According to DFT (PBEsol), magnesium orthogermanate (I4/mmm) (remark: without LO-TO splitting) has a highest zone-center phonon of 786 cm-1. When Mg2GeO4 (Fd-3m) is measured, the highest zone-centre phonon is 777 cm⁻¹ (powder, Raman). At the PET-OMat-S (machine-learned potential) level, Pd2NiSi2 (P3m1) shows a formation energy of -0.14 eV/atom. According to vdW-DF, Mg4AuCu2Ga (R-3m) (remark: doubtful: it includes the strain energy of another functional's geometry) has a formation energy of -0.25 eV/atom. According to hybrid DFT (HSE06), NbWMn4 (P-3m1) (+2% biaxial strain in the (0001) plane) has a calculated band gap of 0.00 eV.